Simulation summary

Crystal; Space group; System; measured; Theory; Remark; Result
Ag2In2Sn; Cm; +2% biaxial strain in the (100) plane; -; DFT (PBE); -; theoretical bandgap 0.00 eV
AgInTe2; R-3m, no. 166; -; -; SevenNet-l3i5 (machine-learned potential); -; softest optical mode frequency at q = 0 (negative if unstable) 16.28 cm^-1
Al2PBi; R3m, no. 160; -; -; DFT (PBEsol); doubtful; density of states within about 0.2 eV of the Fermi energy 0.054 states/eV per atom
SrZn2Sb2; P-3m1, no. 164; on the lattice of CaZn2Sb2; -; DFT (PBE); doubtful; density of states within about 0.2 eV of the Fermi energy 0.046 states/eV per atom
oP10-CrB4; -; -; -; DFT (PBE); -; ΔHf -0.31 eV/atom
GeSe; -; sheet; -; DFT (PBE); -; "cell parameter a 3.975 Å; unit-cell edge length b 4.266 Å; average distance from each atom to its closest neighbor 2.539 Å; vertical height h between the lowest and highest atoms 2.607 Å"
CsCl-type CuZr; -; +3% biaxial strain in the (111) plane, other dimensions held; -; SevenNet-0 (machine-learned potential); -; "strain energy 24.59 meV per atom; avg. in-plane stress (+ = tension) 7.168 GPa"
rutile WO2; P42/mnm, no. 136; -; WO2 (P21/c): volume = 11.09 Å³/atom (diffraction); rev-vdW-DF2; -; atomic volume 11.0 Å³ per atom